How well do first-principles methods describe YMg2 (P63/mmc)?

Lattice constant c. In the lab it is 9.752 Å (MgZn2 type). Calculations give 9.591 Å with LDA.

Lattice constant a. Experiment gives 6.02 Å (diffraction), 6.038 Å (hexagonal, hP12) and 6.037 Å (diffraction). Calculations give 5.93 Å with LDA.

Volume. Measurements give 25.47 Å³/atom (diffraction) and 25.65 Å³/atom (diffraction). Calculations give 24.34 Å³/atom with LDA, 26.44 Å³/atom with MACE-MPA-0 (machine-learned potential) and 26.01 Å³/atom with PBE.